Calculated properties

Q: What does r²SCAN+U give for NbFeO$_{4}$ (space group Pbcn, #60)?
A: The computed least direct gap is 2.41 eV.
As measured, NbFeO4 (alloy, Pbcn) has a band gap of 2.08 eV (photoelectrochemical spectral response).

Task: estimate the r²SCAN result for Ni7Pd (space group P4/mmm).
Answer: density 9.64 g/cm³, energy above competing phases 31 meV/atom, cohesive energy 4.56 eV/atom and states at Fermi level 1.21 per eV per atom